Calculated properties

compound	symmetry	case	experimental value	theory	calculated band gap [eV]
Bi₄ScSe₇	P3̄m1	-	-	hybrid DFT (HSE06)	0.00
PbTi2ZrO6	Fm-3m	at 8 GPa	-	DFT (r2SCAN)	0.00
IrFeCaGe₂	I4̄m2	ε_biax = +1.5% in the (100) plane, all other strains zero	-	PBEsol+DMFT	0.00
Ti2GaN	P63/mmc	+1.6% uniaxial strain along [1-100], other dimensions held	-	HISS+SOC	0.00
Au₄Pt₂Ca	I4/mmm	under uniaxial strain of +2.4% in the [110] direction	-	hybrid DFT (HSE06)	0.00
InPS2	R-3m	-	-	hybrid DFT (HSE06)	0.00
1T-HfTe2	P-3m1	+2.25% shear strain between [1-100] and [11-20]	-	HSE06+D3(BJ)	0.00
carbon ditelluride	P4₂/mnm	pressurized to 2 GPa	-	hybrid DFT (HSE06)	0.76
Lu₂SeO₅	Aem2	in the Bi₂SeO₅ lattice	-	HSE06+D3(BJ)	5.59
C₁₀H₉BrN₂O	P1̄	-	-	CAM-B3LYP	6.91
CdCu₇	Fm3̄m	in the Cu₇In lattice	-	hybrid DFT (HSE06)	0.00
NbRb₃O₄	I4̄2m	ε_biax = +4.5% in the (100) plane, all other strains zero	-	hybrid DFT (HSE06)	4.39
GeIrSi	Pnma	-	-	DFT (LDA)	0.00
zirconium pentatelluride	Cmcm	under biaxial strain of -2% in the (001) plane	unstrained ZrTe5 (Cmcm): band gap 0.04 eV (255 K, ARPES)	SCAN+rVV10	0.00
As2O3	R3m	-	As2O3 (phase not stated): band gap 4.0 eV	HSE06+D3	4.53
Hg₅Be₃S₇Se	P3m1	-	-	B3LYP	0.54
L12 Cu₃Pd	-	under uniaxial strain of -2% in the [001] direction	unstrained Cu3Pd (Fm-3m): band gap 0 eV (a metal, no gap)	LDA (VWN)	0.00
PbFI	-	2D form, in-plane uniaxial ε = +2%, ⊥ shortest lattice translation	-	N12-SX	3.19
PdV₅	P4/mmm	under biaxial strain of +1.6% in the (001) plane	-	DFT-PBEsol	0.00
Al₃ZnAsSe₄	P1	-	-	PBE0	3.98
GaAlS₂Te	Pmm2	[100]–[001] shear strain: +4.5%	-	r2SCAN+rVV10	2.60
ZnSbAs	P3m1	-	-	DFT-PBEsol	0.00
SnAgSb	F4̄3m	-	-	TASK	0.00
Si₂HCl₅	P2₁/c	pressurized to 0.5 GPa	-	r2SCAN+D3(BJ)	5.20
CHBr₃	P6₃	pressurized to 3 GPa	-	HSE06+D3	4.84
Ti5WZn2	I4/mmm	-	-	HISS	0.00
RhCoTiSi	Cmmm	-	-	DFT-PBEsol	0.00
InCuIrZr	F4̄3m	-	-	hybrid DFT (HSE06)	0.00
SrPt4Sn	F-43m	on the lattice of SrAu4Sn	-	AM05	0.00
CoPt2PdSi4	Pm	-	-	DFT (LDA)	0.00
Mo₂W₂Se₃Te₅	Cm	-	-	rev-vdW-DF2	0.71
In₄AuCoLa₁₂	P6̄2m	-	-	DFT (r2SCAN)	0.00